DFT results

## NiAs-type MnSb [P63/mmc], ferromagnetic (10-10) planes stacked antiferromagnetically
RPBE results
V/N: 20.5 Å^3/atom
expt.: MnSb (P63/mmc): volume = 21.42 Å³/atom (diffraction)

## In2Al5As5Sb2 [R3m], +1% biaxial strain in the (0001) plane
DFT (PBE) results
V/N: 27.4 Å^3/atom

## AlB3N2Sb2 [P3m1]
DFT (PBEsol) results
V/N: 13.0 Å^3/atom

## RuScP [P-62m]
DFT (PBE) results
V/N: 15.0 Å^3/atom

## GeS2-II
PBE+D3(BJ) results
V/N: 22.9 Å^3/atom
expt.: volume = 22.88 Å³/atom (diffraction)

## Ni3Fe2Mn [C2/m], (100) biaxial strain, ε = -0.5%
PET-OMat-S (machine-learned potential) results
V/N: 11.4 Å^3/atom

## Zn7S6Se [Imm2], (001) biaxial strain, ε = -1%
MACE-MPA-0 (machine-learned potential) results
V/N: 20.5 Å^3/atom

## HfGe2TaO8 [C222]
MACE-MPA-0 (machine-learned potential) results
V/N: 12.7 Å^3/atom

## NaLiLa2Hf4O12 [P1]
r2SCAN meta-GGA results
V/N: 13.0 Å^3/atom

## MoC [P63/mmc]
DFT (PBEsol) results
V/N: 10.0 Å^3/atom

## BiMnLaO [P4/nmm], under 4 GPa pressure
DFT (PBEsol) results
V/N: 19.9 Å^3/atom

## Al2Sn [Immm], under 3 GPa pressure
DFT (PBE) results
V/N: 19.8 Å^3/atom

## PbCoF4 [I4/mcm]
PBE+U results
V/N: 15.5 Å^3/atom

## CuPt-ordered In2PAs
DFT (PBEsol) results
V/N: 26.8 Å^3/atom

## NiFeP2Cl2 [Pm], under 6 GPa pressure
r2SCAN meta-GGA results
V/N: 15.2 Å^3/atom

## Be2Ge [Fm-3m]
DFT (PBE) results
V/N: 13.0 Å^3/atom

## CoLi4F7 [F-43m]
DFT (PBEsol) results
V/N: 12.2 Å^3/atom

## Ga6N5P [Cm]
MACE-MPA-0 (machine-learned potential) results
V/N: 13.0 Å^3/atom

## NbTaC2 [P4/mmm]
PET-OMat-S (machine-learned potential) results
V/N: 11.3 Å^3/atom

## AlIn3As4 [P3m1]
DFT (PBEsol) results
V/N: 26.8 Å^3/atom

## WGeO4 [Pnna], (010) biaxial strain, ε = +0.5%
PET-OMAD-S (machine-learned potential) results
V/N: 13.1 Å^3/atom

## wurtzite SiGe
PW91 results
V/N: 22.0 Å^3/atom

## BiF5 [P63/mmc]
rev-vdW-DF2 results
V/N: 17.8 Å^3/atom
expt.: BiF5 (I4/m): volume = 15.26 Å³/atom (diffraction)

## spinel V2MgO4
DFT (PBE) results
remark: not the ground state
V/N: 10.8 Å^3/atom
expt.: volume = 10.66 Å³/atom (diffraction)